We ran GW (G₀W₀@PBE) on trigonal ZrSi$_{5}$C$_{6}$ [P3m1] and found that its computed energy gap is 1.44 eV. We ran PBE on monoclinic GaIn$_{3}$N$_{4}$ [C2/m] and found that its computed energy gap is 0.30 eV. We ran HSE06 on a sheet of SnSSe and found that its computed energy gap is 1.67 eV. When monoclinic Ta$_{2}$YScO$_{8}$ [C2] is calculated with PBE0+D3(BJ), the computed energy gap is 6.25 eV. When hexagonal GaNaSeTe [P$\bar{6}$m2] (in the InGaSeTe lattice) is calculated with HSE06, the computed energy gap is 0.00 eV. When Sn3C2Ge [P3m1] is calculated with rSCAN, the computed energy gap is 0.00 eV. Measurements on HgTe (F-43m) find a band gap of 0 eV (a semimetal, at an unstated temperature). When cinnabar-type HgTe is calculated with GW (G₀W₀@PBE), the computed energy gap is 1.01 eV. As measured, unstrained SiO2 (phase not stated) has a band gap of 8.95 eV. When orthorhombic tridymite (SiO$_{2}$) [C222$_{1}$] (uniaxially strained by +2% along [001]) is calculated with PBE, the computed energy gap is 5.49 eV.